Simulation summary

| formula | space group | case | functional | remark | result | experiment |
|---|---|---|---|---|---|---|
| KCoMnAs$_2$ | I$\bar{4}$m2 | - | GGA-PBEsol | - | N(E) within ~0.4 eV of E$_F$ 0.536 states/eV per atom; electron spin polarization in an energy window around E$_F$ -33.03 %; maximum local spin moment 2.050 μ_B | - |
| NaLiTaNbO$_6$ | R3 | - | GGA-PBE | - | effective mass of electrons 1.20 m_e | - |
| Zn$_2$NCl | Pna2$_1$ | (010) surface plane, d$_{slab}$ = 10.9 Å | GGA-PBEsol | - | E$_{vac}$ − E$_{VBM}$ 6.3 eV | - |
| Li$_2$ScInO$_4$ | I$\bar{4}$m2 | (100) surface plane, d$_{slab}$ = 6.4 Å | GGA-PBE | - | E$_{vac}$ − E$_{VBM}$ 5.2 eV | - |
| Nb$_2$AsP | Imm2 | (010) surface plane, d$_{slab}$ = 5.2 Å | GGA-PBE | - | work function φ 4.4 eV | - |
| RuIr | P4/mmm | - | DFT-LDA | - | N(E) within ~0.2 eV of E$_F$ 0.931 states/eV per atom; ⟨v$_F$⟩ 6.701 10⁵ m/s | - |
| wurtzite MgO | - | - | GGA-PBEsol | - | lattice parameter a 3.302 Å; lattice parameter c 5.026 Å | - |
| Ga$_3$AlP$_4$ | Amm2 | P-site N (NP) (next to 4 Ga), 1/16 substitution | GGA-PBE | - | substitution energy 1.1 eV | - |
| Ga$_2$AlAs$_2$Sb | I$\bar{4}$m2 | (100) surface plane, d$_{slab}$ = 6.3 Å | vdW-DF-cx | doubtful: it includes the strain energy of another functional's geometry | surface formation energy 0.8 J m⁻² | - |
| D022 VAl$_3$ | I4/mmm | (100) surface plane, d$_{slab}$ = 5.7 Å | r²SCAN | - | work function φ 4.5 eV | - |
| RuCoGeSi | P2$_1$ | (100) surface plane, d$_{slab}$ = 4.6 Å | SevenNet-l3i5 (machine-learned potential) | - | surface formation energy 1.4 J m⁻² | - |
| Co3Mn | Pm-3m | (111) surface, 5.9 Å film | GGA-PBE | doubtful: it includes the strain energy of another functional's geometry | surface formation energy 2.5 J m⁻² | - |
| Pb2Si3C5 | C2 | - | PET-OMat-S (machine-learned potential) | - | lowest q = 0 optical phonon frequency ν$_{opt}$ (minus sign if imaginary) 116.2 cm⁻¹ | - |
| zinc-blende BP | F$\bar{4}$3m | (110) surface plane, d$_{slab}$ = 11.3 Å | HSE06@PBE | - | calculated VBM–CBM gap 1.1 eV | bulk BP (zinc blende, F-43m): band gap 2.0 eV |
| Co$_4$AlGa$_3$ | Im$\bar{3}$m | - | GGA-PBE | - | volume per atom 12 Å³ per atom | - |
| CuNbO$_3$ | C2/m | (100) surface plane, d$_{slab}$ = 7.6 Å | GGA-PBE | - | calculated lowest direct band-gap energy E$_{dir}$ 1.440 eV | bulk CuNbO3 (Pc): band gap 1.57 eV (powder, diffuse reflectance) |